DFT results

SnBaS₂ [Pm]; GGA-PBEsol; E_f -1.36 eV per atom
Ba₄N₂HBr [R3̄m]; DFT-LDA; calculated minimum direct band gap 0.909 eV
Co₄CuTa [F4̄3m]; HSE06 hybrid DFT; atomic volume 12.6 A^3/atom
MgBaSO [Cmcm]; AM05; electron effective mass m* 0.48 m_0
kesterite ZnAg₂GeS₄ [I4̄], at the lattice parameters of Ag₂ZnSiS₄; GGA-PBEsol (remark: without LO-TO splitting); top zone-centre optical mode 382 1/cm
Hf₃Ca₃Sb₂P₄ [P1̄]; GGA-PBEsol (remark: without LO-TO splitting); top zone-centre optical mode 328 1/cm
Nb2Mo4IrGa [Pm]; PET-OMAD-S (machine-learned potential); G_Hill 99.11 GPa; Young's modulus E in the Hill approximation 259.3 GPa; isotropic Poisson ratio (VRH) 0.308; isotropic aggregate V_P 5.667 km/s; transverse wave speed c_T in a polycrystalline solid 2.985 km/s; θ_D^el 398.4 K
Ag₃PS₄ [P4̄3m], ε_biax = +1.5% in the (111) plane, all other strains zero; HSE06 hybrid DFT; calculated band gap 1.21 eV [experiment: unstrained Ag3PS4 (Pmn21): optical gap 2.43 eV (at room temperature, by diffuse reflectance)]
AuSn2In [P4/mmm]; GGA-PBEsol; DOS within ~0.2 eV of E_F 0.393 states/eV per atom; G_Hill 7.26 GPa; Young's modulus E in the Hill approximation 21.05 GPa; elastic stiffness constant C11 74.49 GPa; elastic stiffness constant C12 66.72 GPa; elastic stiffness constant C13 66.29 GPa
Mg3ZnO4 [Pm-3m], +2% biaxial strain in the (001) plane; revTPSS; strain energy 5.924 meV per atom; half-trace of the in-plane stress tensor (compression negative) 5.635 GPa
RuLiF₆ [P312], under biaxial strain of +1% in the (112̄0) plane; r2SCAN meta-GGA; total magnetic moment per atom 0.38 μB per atom
TcRbF₆ [Fm3̄m], under biaxial strain of +1% in the (110) plane; r2SCAN meta-GGA; strain energy 0.309 meV per atom; half-trace of the in-plane stress tensor (compression negative) 0.176 GPa